We ran PET-OMat-S (machine-learned potential) on rhombohedral Ga₂Al₂PSb₃ (R3m) and found that its shear modulus (Hill average) is 29.41 GPa, its Young's modulus (Hill average) is 74.06 GPa, its elastic constant C11 is 93.45 GPa, its elastic constant C12 is 32.13 GPa, its elastic constant C13 is 25.78 GPa and its elastic constant C33 is 107.1 GPa.
We ran LDA (VWN) on cubic Sc-Co-Sn compound ScCo₂Sn (Fm3̄m) (+1.5% isotropic strain within the (001) plane) and found that its calculated band gap is 0.0 eV.
We ran r2SCAN on monoclinic Si₆C₄SnGe (Cm) and found that its density of states within about 0.4 eV of the Fermi level is 0.101 states/eV per atom, its highest zone-centre vibration of the computed cell is 865.3 cm⁻¹ and its energy of mixing from Si3C2Sn and Si3C2Ge in the P3m1 structure is 3.491 meV/atom.
We ran PBE0 on rhombohedral B₂PSb (R3m) and found that its calculated band gap is 1.6 eV.
We ran PBEsol on Cs2Mg2Si2O7 (P-31m) (remark: doubtful) and found that its hole mass (harmonic mean over directions) is 1.070 m_e.
In the lab, NiB (Cmcm) shows a band gap of 0 eV (metallic, no gap). We ran HSE03 on CrB-type NiB and found that its calculated band gap is 0.0 eV.
When orthorhombic BeZn₄Se₃Te₂ (Imm2) (-1.5% strain applied along the [010] axis) is calculated with r2SCAN (remark: without LO-TO splitting), the highest zone-center phonon is 487 cm-1.
When RbMgBi (P4/nmm) is calculated with LDA, the calculated band gap is 0.2 eV.
When rhombohedral CdGaSbS (R3m) is calculated with PBEsol, the volume is 27 Å³/atom.
We ran r2SCAN+D3(BJ) on orthorhombic InGa₃PSb₃ (Pmm2) and found that its formation energy is -0.2 eV/atom.
When ZrSi2 (Cmcm) (+1.5% uniaxial strain along [100]) is calculated with HSE06, the density of states within about 0.2 eV of the Fermi level is 0.243 states/eV per atom, the energy relative to the unstrained cell is 2.579 meV/atom and the uniaxial stress, positive in tension is 3.010 GPa.
When rhombohedral RbLaSSe (R3m) (at the lattice parameters of CsLaSSe) is calculated with HSE06, the calculated smallest direct gap is 3.586 eV.
We ran DD-RSH-CAM on rhombohedral barium strontium lanthanum oxide Ba₂SrLa₄O₉ (R3) and found that its calculated band gap is 5.8 eV.
When orthorhombic NiSi₂P₃ (Imm2) is calculated with HSE06 (remark: without LO-TO splitting), the highest zone-center phonon is 536 cm-1.
When monoclinic indium gallium aluminum phosphide InGa₃Al₂P₆ (Cm) is calculated with HSE06 (remark: without LO-TO splitting), the highest zone-center phonon is 447 cm-1.
We ran DD-RSH-CAM on rhombohedral scandium zinc aluminum oxide ScZnAlO₄ (R3m) (-1.2% strain applied along the [0001] axis) and found that its calculated band gap is 6.6 eV.
When cubic barium magnesium nitride Ba₃MgN (Pm3̄m) is calculated with r2SCAN, the volume is 37 Å³/atom.
We ran HSE06 on tetragonal calcium tin arsenide CaSn₂As (P4/mmm) (at the lattice parameters of CaSn₂Sb) and found that its calculated band gap is 0.0 eV.
When cubic Ti-Nb-Mo compound TiNbMo₂ (Fm3̄m) is calculated with PBEsol, the volume is 16 Å³/atom.
We ran r2SCAN+D3(BJ) on triclinic AlSH (P1) and found that its highest zone-centre vibration of the computed cell is 4368 cm⁻¹.
We ran HSE06 on orthorhombic Ag-Cu-In-Bi compound AgCuIn₂Bi₂ (F222) (remark: doubtful: it relaxed to a cell whose proportions differ from the given one's by over 8%; without LO-TO splitting) and found that its highest zone-center phonon is 150 cm-1.
We ran HSE06 on Ta2Se3 (P21/m) (remark: without LO-TO splitting) and found that its highest zone-center phonon is 290 cm-1.
When triclinic Cs₃RbAs₄H₄ (P1) (under 2 GPa pressure) is calculated with PBEsol, the calculated smallest direct gap is 0.267 eV.
We ran LDA on orthorhombic calcium tin selenide CaSn₂Se₃ (Immm) and found that its lowest optical phonon at the zone centre (negative if imaginary) is 53.79 cm⁻¹.
Experiment gives unstrained CuPS3 (P42/mnm) a band gap of 2.2 eV (298 K, UV-vis diffuse reflectance). We ran DD-r2SCANH on CuPS3 (P42/mnm) (+2.4% uniaxial strain along [001]) and found that its calculated band gap is 2.4 eV.
When orthorhombic In₃AlP₃Sb (Pmm2) (+3% isotropic strain within the (100) plane) is calculated with HSE06 (remark: without LO-TO splitting), the highest zone-center phonon is 358 cm-1.
When orthorhombic Ba-In compound BaIn₂ (Imma) (+1.5% isotropic strain within the (001) plane) is calculated with HSE06, the lowest optical phonon at the zone centre (negative if imaginary) is 59.65 cm⁻¹.
We ran r2SCAN+D3(BJ) on rhombohedral ZrTeHBr (R3m) and found that its hole mass (harmonic mean over directions) is 0.716 m_e.
When tetragonal Mn-Pb compound MnPb₂ (I4/mcm) (shear strain of +4.5% between the [110] and [001] directions) is calculated with MS1, the magnetic moment is 0.0 μB/atom.
When tetragonal strontium nickel zinc germanide SrNiZnGe₂ (I4mm) is calculated with AM05, the formation energy is -0.4 eV/atom.
We ran r2SCAN+D3(BJ)-ATM on rhombohedral gallium indium nitride Ga₃InN₄ (R3m) and found that its volume is 12 Å³/atom.
Experiment gives unstrained MgAl2O4 (spinel, Fd-3m) a thermal conductivity of 14.6 W/(m K) (300 K). When MgAl₂O₄ spinel (Fd3̄m) (+0.8% strain applied along the [110] axis) is calculated with r2SCAN, the lowest optical phonon at the zone centre (negative if imaginary) is 268.2 cm⁻¹, the mean lattice thermal conductivity at 300 K is 36.56 W/(m K) and the mean lattice thermal conductivity at 300 K with a single isotope of each element is 37.02 W/(m K).